Computed values

According to r²SCAN, a (100)-oriented surface of ZnCd2O3 (Imm2, No. 44) has a surface energy σ of 0.9 J/m².

At the Slack's formula on r2SCAN's elastic constants level, double perovskite Ba2ScTaO6 (Fm-3m) shows a Slack-model lattice thermal conductivity κL at 300 K of 22.53 W/(m K).

At the r²SCAN level, Ge2WO5 (P21/c) shows a K0 of 16 GPa.

According to r²SCAN, AlNb2Ta (Cmmm, No. 65) has a shear modulus μ of 60 GPa and a modulus of elasticity in tension of 161 GPa.

At the r²SCAN level, Pb3Au4 (Cmcm, No. 63) shows a magnetic moment per atom of 0.0 μB per atom.

At the r²SCAN level, Chevrel-phase Mo3Te4 shows a mean atomic volume of 26 Å³/atom. Measurements on Mo3Te4 (R-3) find a volume of 24.94 Å³/atom (293 K, diffraction).

At the r2SCAN+rVV10 level, In2Rh2Ba3 (Pbcm, No. 57) shows a magnetic moment per atom of 0.0 μB per atom.

At the G₀W₀@r2SCAN level, TaSbO4 (Pnna, No. 52) shows a G0W0 onset of fast impact ionisation for electrons of 7.37 eV, a calculated Eg (G0W0, as used in the ionization rates) of 4.69 eV, an onset energy of fast impact ionization for holes (G0W0) of 7.4 eV and an electron lifetime τ(Ec + 15 eV) from G_0W_0 of 1.01 fs. In experiments on TaSbO4 (Pna21), the band gap is 3.7 eV (powder, diffuse reflectance).